r²SCAN gives WC-type NbN (P-6m2) a shear modulus μ of 226 GPa and a Young's modulus E of 553 GPa. In the lab, NbN (hexagonal epsilon-NbN, P63/mmc) shows a shear modulus of 200.5 GPa (ceramic, 300 K, ultrasonic interferometry). In the lab, NbN (hexagonal) shows a Young's modulus of 480 GPa.

r²SCAN gives MnNb₃N₃ (#221) a shear modulus μ of 148 GPa and a Young's modulus E of 373 GPa.

r2SCAN+rVV10 predicts that BaCdAsF (#129) has a shear modulus μ of 29 GPa and a Young's modulus E of 74 GPa.

r²SCAN predicts that BaEuFe₂O₅ (#123) has a shear modulus μ of 72 GPa and a Young's modulus E of 183 GPa.

r²SCAN predicts that Ca₄Tl₃Sn (#123) has a shear modulus μ of 20 GPa and a Young's modulus E of 52 GPa.

r²SCAN gives Ta₅C₄N (#87) a shear modulus μ of 211 GPa and a Young's modulus E of 522 GPa.

r²SCAN gives Ti2GaN (P63/mmc) a shear modulus μ of 118 GPa and a Young's modulus E of 288 GPa.

r²SCAN predicts that NdMg2Si2 (P4/mmm) has a shear modulus μ of 54 GPa and a Young's modulus E of 129 GPa.

r²SCAN gives rock-salt ZnS (#225) a shear modulus μ of 54 GPa and a Young's modulus E of 138 GPa. As measured, ZnS (F-43m) has a Young's modulus of 74.5 GPa (Cleartran grade). As measured, ZnS (sphalerite, F-43m) has a shear modulus of 32.3 GPa (isotropic polycrystalline average).

r²SCAN gives LiZnBe₅BO₈ (#111) a shear modulus μ of 127 GPa and a Young's modulus E of 315 GPa.

r²SCAN gives Ti3Ta5C4 (Pmc21) a shear modulus μ of 136 GPa and a Young's modulus E of 342 GPa.

r²SCAN gives ZrNi₂Be₃ (#65) a shear modulus μ of 82 GPa and a Young's modulus E of 209 GPa.

r²SCAN gives Sc₂Mg₂Pt (#139) a shear modulus μ of 38 GPa and a Young's modulus E of 95 GPa.

r²SCAN gives Y₃TaO₇ (#20) a shear modulus μ of 87 GPa and a Young's modulus E of 218 GPa.

r²SCAN gives Mn₄Fe₃B₄ (#115) a shear modulus μ of 136 GPa and a Young's modulus E of 334 GPa.

r²SCAN predicts that Ta₂SiC (#194) has a shear modulus μ of 121 GPa and a Young's modulus E of 310 GPa.

r²SCAN gives Hf₅Ti₂CuAl (#65) a shear modulus μ of 52 GPa and a Young's modulus E of 134 GPa.

r²SCAN gives HfTaNi2Al2 (Cmc21) a shear modulus μ of 95 GPa and a Young's modulus E of 240 GPa.

r²SCAN predicts that W₉Re (#2) has a shear modulus μ of 162 GPa and a Young's modulus E of 416 GPa.

r²SCAN predicts that Ti₄Ta₉V₅Ge₆C₁₂ (#156) has a shear modulus μ of 131 GPa and a Young's modulus E of 328 GPa.

GGA-PBEsol predicts that Mg₂Ir₂Si (#71) has a shear modulus μ of 59 GPa and a Young's modulus E of 154 GPa.

r²SCAN predicts that Nb₆Ga₃N₂ (#162) has a shear modulus μ of 42 GPa and a Young's modulus E of 118 GPa.

r²SCAN predicts that ZrB₃ (#166) has a shear modulus μ of 144 GPa and a Young's modulus E of 346 GPa.

r²SCAN gives TiWC₂ (#194) a shear modulus μ of 233 GPa and a Young's modulus E of 566 GPa.

r²SCAN predicts that Y₃MgNi₂Rh₃ (#107) has a shear modulus μ of 37 GPa and a Young's modulus E of 99 GPa.